Computed values

RbCuTe in P4/nmm, #129 was studied in PBE, where its atomic volume equals 30.3 Å³/atom. Pb<sub>3</sub>Cd<sub>3</sub>STe<sub>5</sub> in Pmmm, #47 was studied in PBE, where its calculated E<sub>g</sub> equals 0.00 eV. HfSeS in P-3m1, #164 (-1.5% biaxial strain in the (0001) plane) was studied in PET-MAD-S 1.6+D3(BJ) (machine-learned potential) (remark: without LO-TO splitting), where its highest Γ-point phonon frequency equals 330 cm^-1. LaBiAl<sub>2</sub>O<sub>6</sub> in R32, #155 was studied in PBEsol (remark: without LO-TO splitting), where its highest Γ-point phonon frequency equals 753 cm^-1. Within PET-OMat-S+D3(BJ) (machine-learned potential), InOBr in Pmmn (+3% uniaxial strain along [010]) is found to have a strain energy of 4.718 meV atom⁻¹ and a tension-positive uniaxial stress of 2.285 GPa. HfGeO4 in P-421m was studied in SevenNet-0 (machine-learned potential), where its atomic volume equals 11.2 Å³/atom. Experimentally, HfGeO4 (I41/a) has a volume of 10.34 Å³/atom (diffraction). Within r²SCAN, Nb2CAs MAX phase in P63/mmc (+0.75% biaxial strain in the (0001) plane) is found to have an out-of-plane strain ε<sub>⊥</sub> for the (0001) orientation of -0.597 %. Within MACE-MPA-0 (machine-learned potential), In5GaPAs5 in Cm (remark: without LO-TO splitting) is found to have a highest Γ-point phonon frequency of 302 cm^-1. CoNiAl in P3m1 was studied in WC, where its DOS within ~0.2 eV of E<sub>F</sub> equals 1.071 states/eV per atom, its average v<sub>F</sub> equals 2.144 10⁵ m/s, its spin polarisation in the vicinity of the Fermi level equals -36.98 % and its maximum site-projected spin moment equals 1.214 μB. Within r²SCAN, cubic perovskite caesium lead iodide is found to have an electron band mass of 0.18 m0. ordered AgI<sub>0.5</sub>Br<sub>0.5</sub> in Imm2, #44 was studied in PBE, where its calculated density equals 6.478 g/cc, its mean NN distance equals 2.932 angstrom, its length of lattice vector a equals 6.014 angstrom, its length of lattice vector b equals 6.033 angstrom and its cell parameter along the c axis equals 23.88 angstrom. Within PBE, Zn<sub>2</sub>HfSnN<sub>4</sub> in Pc, #7 (at 4 GPa) is found to have a calculated E<sub>g</sub> of 1.29 eV. GeSb<sub>2</sub>S<sub>4</sub> in R-3m, #166 (+1% biaxial strain in the (0001) plane) was studied in r2SCAN+rVV10, where its out-of-plane strain ε<sub>⊥</sub> for the (0001) orientation equals -0.903 %. Within MACE-MPA-0 (machine-learned potential), Sr2ZrPbO6 in P4/mmm is found to have a formation energy of -2.56 eV per atom. LiAgBrI in R3m, #160 was studied in MACE-MPA-0 (machine-learned potential) (remark: without LO-TO splitting), where its highest Γ-point phonon frequency equals 189 cm^-1. Within PBEsol, lithium metagermanate (Li<sub>2</sub>GeO<sub>3</sub>) in Cmc2<sub>1</sub>, #36 is found to have a formation energy of -2.03 eV per atom.